Computed values

LDA gives Mn2SeSO8 (Amm2, no. 38) (remark: doubtful: it includes the strain energy of another functional's geometry) a formation energy of -1.4 eV per atom.
HSEsol predicts that the (1 1 0) surface plane of V3AsN (Cmcm, no. 63) (8.8 Å slab) (remark: doubtful: it includes the strain energy of another functional's geometry) has a surface energy of 2.1 J/m².
PBEsol gives Ag3PSe4 (Pmn21, no. 31) a lattice constant a of 7.838 Å, a lattice constant b of 7.266 Å and a lattice constant c of 6.539 Å.
r2SCAN predicts that the (100) surface of CaFeO2Cl (C2/m) (4.7 Å film) (remark: not the ground state) has a density of states within about 0.2 eV of the Fermi level of 0.196 states/eV per atom, a spin polarisation near the Fermi level of -31.57 % and a largest spin moment on one atom of 3.166 μB.
MACE-MPA-0 (machine-learned potential) predicts that Ir3W (Pm-3m, no. 221) has a volume of 15 Å³ per atom. In experiments on Ir3W (P63/mmc), the volume is 14.35 Å³/atom (diffraction).
HSE06 gives the Zn_Mg defect in ordered SrMgSi0.5Ge0.5 (P4mm, no. 99) (1 of 8 replaced) a substitution energy of 0.3 eV.
r2SCAN gives Y3CaLi2S6 (C2/m, no. 12) a density of 3.376 g/cm³, a mean distance to the nearest neighbour of 2.739 Å, a lattice constant a of 6.752 Å, a lattice constant b of 11.70 Å, a lattice constant c of 6.774 Å and a β of the conventional cell of 109.4 °.
r2SCAN+rVV10 predicts that the Pb_Y defect in VYO4 (Cmcm, no. 63) (1 of 6 replaced) has a net spin moment of the cell of 1 μB and a largest spin moment on one atom of 0.201 μB.